Formula, Space group, Case, Method, Result, measured
AlZn₂SrSi, Imm2, -, r2SCAN meta-GGA, density 4.646 g/cm³; mean distance to the nearest neighbour 2.675 Å; lattice constant a 4.168 Å; lattice constant b 4.258 Å; lattice constant c 11.02 Å; mean distance from the Sr site to its 16 nearest neighbours 3.349 Å, -
ordered BeTe₀.₂₅S₀.₇₅, Pm, -, HSE06+D3, density 3.013 g/cm³; mean distance to the nearest neighbour 2.128 Å; lattice constant a 6.139 Å; lattice constant b 3.576 Å; lattice constant c 6.782 Å; β of the conventional cell 105.9 °, -
Li2BaMg2Ge2, R-3m, -, DFT (PBEsol), density 3.675 g/cm³; mean distance to the nearest neighbour 2.811 Å; lattice constant a 4.563 Å; lattice constant c 25.93 Å; mean distance from the Ge site to its 7 nearest neighbours 2.774 Å, "a = 4.607, c = 26.14 Å (298 K, diffraction)"
CuCsS, Cmcm, -, HSE06 hybrid DFT, density 3.223 g/cm³; mean distance to the nearest neighbour 2.600 Å; lattice constant a 6.948 Å; lattice constant c 5.623 Å; mean distance from the S site to its 2 nearest neighbours 2.153 Å, -
Sn3InO, Pm-3m, +1% biaxial strain in the (001) plane, r2SCAN meta-GGA, density 6.930 g/cm³; mean distance to the nearest neighbour 2.638 Å; shortest distance from Sn to its first shell of neighbours 2.415 Å; longest distance from Sn to its first shell of neighbours 2.458 Å; strain normal to the (001) plane -0.779 %, -
Hg₃STe₂, Cmc2₁, -, r2SCAN meta-GGA, density 7.676 g/cm³; mean distance to the nearest neighbour 2.664 Å; lattice constant a 13.49 Å; lattice constant b 7.739 Å; lattice constant c 7.369 Å; mean distance from Te to its 4 nearest neighbours 2.842 Å, -
Al₃RhRu₃Ti, Amm2, -, r2SCAN meta-GGA, density 8.210 g/cm³; mean distance to the nearest neighbour 2.583 Å; lattice constant a 4.264 Å; lattice constant b 8.449 Å; lattice constant c 6.006 Å; mean distance from the Ti site to its 14 nearest neighbours 2.773 Å, -
CaTlSbBr2Cl4, C2, -, r2SCAN meta-GGA, density 3.611 g/cm³; mean distance to the nearest neighbour 2.769 Å; lattice constant a 7.209 Å; lattice constant b 12.27 Å; lattice constant c 6.950 Å; β of the conventional cell 92.06 °, -
AuCl, Cmme, -, rVV10, density 7.666 g/cm³; mean distance to the nearest neighbour 2.361 Å; lattice constant a 6.062 Å; lattice constant b 7.171 Å; lattice constant c 4.633 Å; mean distance from the Cl site to its 2 nearest neighbours 2.361 Å, AuCl (I41/amd): density = 7.6 g/cm³
ordered In₀.₅Ga₀.₅AsO₄, C2, -, r2SCAN meta-GGA, density 4.178 g/cm³; mean distance to the nearest neighbour 1.729 Å; lattice constant c 7.512 Å; β of the conventional cell 90.52 °; mean distance from Ga to its 4 nearest neighbours 1.833 Å; mean distance from In to its 4 nearest neighbours 2.054 Å, -
ordered WS₁.₅Se₀.₅, P3m1, -, rev-vdW-DF2, density 8.057 g/cm³; mean distance to the nearest neighbour 2.439 Å; lattice constant a 3.203 Å; lattice constant c 12.59 Å; mean distance from the W site to its 6 nearest neighbours 2.448 Å, -
AgBiO2, R-3m, -, r2SCAN meta-GGA, density 7.883 g/cm³; mean distance to the nearest neighbour 2.142 Å; mean distance from Bi to its 6 nearest neighbours 2.389 Å, -
ordered Ga₀.₆Al₀.₄P₀.₂As₀.₈, R3m, -, r2SCAN meta-GGA, density 4.423 g/cm³; mean distance to the nearest neighbour 2.424 Å; lattice constant a 3.980 Å; lattice constant c 48.76 Å; mean distance from the Ga site to its 4 nearest neighbours 2.432 Å, -
ordered Mg₀.₇₅Hg₀.₂₅Te, P-43m, under uniaxial strain of +1.5% in the [001] direction, HSE06 hybrid DFT, density 4.753 g/cm³; mean distance to the nearest neighbour 2.806 Å; shortest distance from Te to its first shell of neighbours 2.799 Å; longest distance from Te to its first shell of neighbours 2.850 Å; mean transverse strain -0.587 %, -
Cd₆S₂Te₃Se, Cm, -, DFT (PBEsol), density 5.570 g/cm³; mean distance to the nearest neighbour 2.632 Å; lattice constant a 22.79 Å; lattice constant b 4.390 Å; lattice constant c 7.577 Å; β of the conventional cell 109.3 °, -
ZnO, -, -, r2SCAN meta-GGA, density 5.721 g/cm³; mean distance to the nearest neighbour 1.970 Å; lattice constant a 3.235 Å; lattice constant c 5.212 Å; mean distance from the Zn site to its 4 nearest neighbours 1.972 Å, "density = 5.7 g/cm³ (hexagonal, 293 K), a = 3.25 Å (wurtzite, bulk)"